DFT results

Within DFT-PBEsol, Zn4S3Se [P-4m2] (at 16 GPa) (remark: without LO-TO splitting) is found to have a top zone-centre optical mode of 396 cm^-1. ScNbCr4 [F-43m] was studied in DFT-HSE06 (remark: without LO-TO splitting), where its top zone-centre optical mode equals 362 cm^-1. Within DFT-PBEsol, Sr2CAs2ClBr [Cm] (uniaxial [010] strain of -1%) (remark: without LO-TO splitting) is found to have a top zone-centre optical mode of 1096 cm^-1. Within PET-OMAD-S+D3(BJ) (machine-learned potential), ordered In0.2Al0.8P0.6As0.4 [R3m] (remark: without LO-TO splitting) is found to have a top zone-centre optical mode of 466 cm^-1. Within DFT-HSE06, Cd4Co [I4/m] (remark: without LO-TO splitting) is found to have a top zone-centre optical mode of 195 cm^-1. Within DFT-PBEsol, Ni3Sn [I4/mmm] (-2% isotropic strain within the (110) plane) (remark: without LO-TO splitting) is found to have a top zone-centre optical mode of 273 cm^-1. Within DFT-PBEsol, La2InSn [P4/mmm] (lattice parameters set to La2InGa values) (remark: without LO-TO splitting) is found to have a top zone-centre optical mode of 133 cm^-1. Within DFT-PBEsol, GaAl2BAs4 [Pmm2] (remark: without LO-TO splitting) is found to have a top zone-centre optical mode of 583 cm^-1. Within r²SCAN+D3(BJ), ordered In0.25Al0.75Te [P63mc] (remark: without LO-TO splitting) is found to have a top zone-centre optical mode of 437 cm^-1. Within SevenNet-0 (machine-learned potential), ordered CdS0.8Se0.2 [Cm] (remark: without LO-TO splitting) is found to have a top zone-centre optical mode of 270 cm^-1. Within DFT-PBEsol, MgYPdAu [F-43m] (remark: without LO-TO splitting) is found to have a top zone-centre optical mode of 226 cm^-1. Within PET-OMat-S (machine-learned potential), Mg3Y3IrSi2 [P-62m] (remark: without LO-TO splitting) is found to have a top zone-centre optical mode of 307 cm^-1. RbNa2H3 [Immm] (uniaxial [001] strain of +1.5%) was studied in DFT-HSE06 (remark: without LO-TO splitting), where its top zone-centre optical mode equals 857 cm^-1. Within PET-MAD-S 1.6+D3(BJ) (machine-learned potential), FrGaO2 [I-42d] (remark: without LO-TO splitting) is found to have a top zone-centre optical mode of 822 cm^-1. Pb2CdSn2S5 [R-3m] was studied in DFT-r2SCAN (remark: without LO-TO splitting), where its top zone-centre optical mode equals 242 cm^-1. MgMoSe4 [C2/c] was studied in rVV10 (remark: without LO-TO splitting), where its top zone-centre optical mode equals 309 cm^-1. ZrTa2Rh9 [P-3m1] (uniaxial [11-20] strain of +2%) was studied in DFT-r2SCAN (remark: without LO-TO splitting), where its top zone-centre optical mode equals 247 cm^-1. Within DFT-PBEsol, Tl2PBi [I-42d] (remark: without LO-TO splitting) is found to have a top zone-centre optical mode of 266 cm^-1. BaZrP2O8 [P-3m1] was studied in DFT-PBEsol (remark: without LO-TO splitting), where its top zone-centre optical mode equals 1171 cm^-1. Within DFT-PBEsol, ordered In0.5Al0.5P0.75As0.25 [R3m] (remark: without LO-TO splitting) is found to have a top zone-centre optical mode of 432 cm^-1. Within DFT-PBEsol, CuInAl3GaO8 [R3m] (-0.5% biaxial strain in the (0001) plane) (remark: without LO-TO splitting) is found to have a top zone-centre optical mode of 757 cm^-1. Ba6SrCa2Zn3 [Cmm2] (-1.5% biaxial strain in the (001) plane) was studied in PET-MAD-S 1.6 (machine-learned potential) (remark: without LO-TO splitting), where its top zone-centre optical mode equals 140 cm^-1. LaCuO3 [R-3c] (-1% biaxial strain in the (10-10) plane) was studied in DFT-r2SCAN (remark: without LO-TO splitting), where its top zone-centre optical mode equals 607 cm^-1. Within optPBE-vdW, EuOH [R-3m] (-4.5% isotropic strain within the (0001) plane) (remark: without LO-TO splitting) is found to have a top zone-centre optical mode of 953 cm^-1. Within Stillinger-Weber (force field), Cd4ZnSe2Te3 [R3m] (remark: without LO-TO splitting) is found to have a top zone-centre optical mode of 289 cm^-1. Within DFT-r2SCAN, Ba2YZrO6 [C2/m] (-1.2% biaxial strain in the (001) plane) (remark: without LO-TO splitting) is found to have a top zone-centre optical mode of 731 cm^-1. La2MgZnN [P4/mmm] was studied in DFT-PBEsol (remark: without LO-TO splitting), where its top zone-centre optical mode equals 536 cm^-1. Within PET-MAD-S 1.6 (machine-learned potential), CaHP [Pnma] (remark: without LO-TO splitting) is found to have a top zone-centre optical mode of 2299 cm^-1. As measured, unstrained SrRu2O6 (layered hexagonal, Ru honeycomb, P-31m) has a highest zone-centre phonon of 632.5 cm⁻¹ (powder, 300 K, polarized Raman). Within DFT-r2SCAN, SrRu2O6 [P-31m] (-1.5% isotropic strain within the (0001) plane) (remark: without LO-TO splitting) is found to have a top zone-centre optical mode of 658 cm^-1. Within DFT-PBEsol, PbNbP2O8 [C2/m] (lattice parameters set to BaNbP2O8 values) (remark: without LO-TO splitting) is found to have a top zone-centre optical mode of 1124 cm^-1. Within DFT-r2SCAN, Sr3Hg2Mg2P4 [P-3m1] (remark: without LO-TO splitting) is found to have a top zone-centre optical mode of 331 cm^-1. Cd2Mn5Te7 [R3m] was studied in MACE-MPA-0 (machine-learned potential) (remark: not the ground state; without LO-TO splitting), where its top zone-centre optical mode equals 175 cm^-1.